First-principles data

Experimentally, unstrained InSb (F-43m) has a volume of 33.85 Å³/atom (diffraction). We ran AM05 on wurtzite InSb (P63mc) (-1% biaxial strain in the (0001) plane) and found that its volume per atom is 35 Å^3/atom. When hexagonal ordered Ni$_2$Si$_{0.5}$Ge$_{0.5}$ (P-6m2, no. 187) is calculated with DFT (PBEsol), the volume per atom is 11 Å^3/atom. When 2H-MnBaO$_3$ (P6$_3$/mmc, no. 194) (+2% biaxial strain parallel to (10-10), zero out-of-plane strain) is calculated with DFT (PBEsol) (remark: not the ground state), the total magnetic moment per atom is 0.6 μ_B/atom. We ran DFT (r2SCAN) on Co3Ni3P2As4 (Cm) (-0.8% biaxial strain in the (010) plane) and found that its theoretical band gap is 0.0 eV.